{"compound": "Zr4Os", "space_group": "P-1", "method": "DFT-r2SCAN", "atomic volume [Å3/atom]": 20.8}
{"compound": "ReAu5", "space_group": "Amm2", "method": "DFT-PBEsol", "atomic volume [Å3/atom]": 16.5}
{"compound": "Pd8Cu", "space_group": "I4/mmm", "method": "DFT-PBEsol", "atomic volume [Å3/atom]": 14.2}
{"compound": "Cu3AgCd2Ge2Te8", "space_group": "C2", "method": "DFT-r2SCAN", "atomic volume [Å3/atom]": 29.4}
{"compound": "Fe4Co4Ni5", "space_group": "I4/m", "method": "DFT-r2SCAN", "atomic volume [Å3/atom]": 11.0}
{"compound": "InScO2", "space_group": "Ima2", "method": "SevenNet-l3i5+D3(BJ) (machine-learned potential)", "atomic volume [Å3/atom]": 16.9}
{"compound": "Ba2SrIn2P4", "space_group": "C2/m", "method": "DFT-PBEsol", "atomic volume [Å3/atom]": 27.2}
{"compound": "K2SBr6", "space_group": "Fm-3m", "method": "DFT-PBEsol", "atomic volume [Å3/atom]": 29.3}
{"compound": "Pt4Pd3Al", "space_group": "Fmmm", "method": "DFT-PBEsol", "atomic volume [Å3/atom]": 14.6}
{"compound": "Zr4AgAu3Zn8", "space_group": "Imm2", "method": "DFT-PBEsol", "atomic volume [Å3/atom]": 16.5}
{"compound": "Ti2C", "space_group": "P-3m1", "method": "r2SCAN+rVV10", "atomic volume [Å3/atom]": 13.2}
{"compound": "MoCrAs2P2", "space_group": "Cm", "method": "HSEsol", "atomic volume [Å3/atom]": 14.1}
{"compound": "CaMg3O8", "space_group": "R-3", "method": "SevenNet-l3i5 (machine-learned potential)", "atomic volume [Å3/atom]": 10.6}
{"compound": "Zr8Sn2C4SbAs", "space_group": "Imm2", "method": "DFT-r2SCAN", "atomic volume [Å3/atom]": 17.7}
{"compound": "Hf2Ni2AlAs", "space_group": "I-42d", "method": "PET-OMat-S (machine-learned potential)", "atomic volume [Å3/atom]": 16.9}
{"compound": "Cu8Au", "space_group": "Immm", "method": "EAM (force field)", "atomic volume [Å3/atom]": 12.5}
{"compound": "Y3PSb2", "space_group": "I4/mmm", "method": "DFT-PBEsol", "atomic volume [Å3/atom]": 26.4}
{"compound": "BaCaF2", "space_group": "R-3m", "method": "r2SCAN+SOC", "atomic volume [Å3/atom]": 26.3}
{"compound": "HgZn3SSe3", "space_group": "Cm", "method": "PET-MAD-S 1.6 (machine-learned potential)", "atomic volume [Å3/atom]": 23.4}
{"compound": "SnTeS", "space_group": "P42mc", "method": "rVV10", "atomic volume [Å3/atom]": 31.6}
{"compound": "Y3Pt2Ga4", "space_group": "C2/m", "method": "DFT-r2SCAN", "atomic volume [Å3/atom]": 20.0}
{"compound": "hexagonal close-packed Y", "measured": "volume = 33.01 Å³/atom (diffraction)", "method": "DFT-PBEsol", "atomic volume [Å3/atom]": 31.4}
{"compound": "Ta4Co3IrGe4", "space_group": "Pm", "method": "PET-OMat-S (machine-learned potential)", "atomic volume [Å3/atom]": 14.6}
{"compound": "NaCu3ZrSe2S2", "space_group": "Cmm2", "method": "DFT (LDA)", "atomic volume [Å3/atom]": 20.6}
{"compound": "V7Cr", "space_group": "I4/mmm", "method": "DFT-PBEsol", "atomic volume [Å3/atom]": 12.7}
{"compound": "CdHg2Zn2Te5", "space_group": "R3m", "method": "DFT-HSE06", "atomic volume [Å3/atom]": 32.8}
{"compound": "MgHgZn2Te3Se", "space_group": "P1", "method": "PET-MAD-S 1.6+D3(BJ) (machine-learned potential)", "atomic volume [Å3/atom]": 29.2}
{"compound": "Hg3CdSe2Te2", "space_group": "Cm", "method": "Stillinger-Weber (force field)", "atomic volume [Å3/atom]": 30.8}
{"compound": "CoCl3", "space_group": "R-3", "method": "rev-vdW-DF2", "atomic volume [Å3/atom]": 19.7}
{"compound": "TaMo8", "space_group": "I4/mmm", "method": "EAM (force field)", "atomic volume [Å3/atom]": 15.8}
{"compound": "Mg7ZnSeTe7", "space_group": "Pmm2", "method": "PET-OMat-S (machine-learned potential)", "atomic volume [Å3/atom]": 32.9}
{"compound": "RbMgRhCl6", "space_group": "P312", "method": "DFT-r2SCAN", "atomic volume [Å3/atom]": 28.3}